Simulation summary

HfGeF8 [Cmmm, No. 65] by r2SCAN+rVV10 -> computed smallest direct gap 5.94 eV
Rb4MnCl6 [R-3c, No. 167] by r2SCAN+U+rVV10 -> computed smallest direct gap 4.65 eV
FeMoO4F [C2/c, No. 15] by HSE06 -> computed smallest direct gap 3.87 eV, computed band gap with SOC 3.83 eV
C3HBN [P-3m1, No. 164] by HSE06 -> computed smallest direct gap 0.06 eV
SnMoO5 [C2/m, No. 12] by r2SCAN+rVV10 -> computed smallest direct gap 3.11 eV
ZnCo3S4 [Pmn21] by HSE06 -> computed smallest direct gap 2.82 eV
Ac2NI3 [C2/m, No. 12] by HSE06 -> computed smallest direct gap 2.42 eV
Ag4O(SeO4) [I-4, No. 82] by HSE06 -> computed smallest direct gap 1.20 eV, D_calc 5.76 g/cm3, energy above the convex hull of competing phases 45 meV atom⁻¹
γ′-V2O5 [Pnma, No. 62] by HSE06 -> computed smallest direct gap 3.33 eV [measured: V2O5 (Pmmn): smallest direct gap 2.3 eV (powder, diffuse reflectance)]
Ge2TeS6 [C222_1, No. 20] by r2SCAN+rVV10 -> computed smallest direct gap 1.99 eV
Li3BaCuTe3 [Pmm2, No. 25] by HSE06 -> computed smallest direct gap 1.60 eV
Ca5Zr3Ge6SiTeO28 [P1, No. 1] by r²SCAN -> computed smallest direct gap 3.20 eV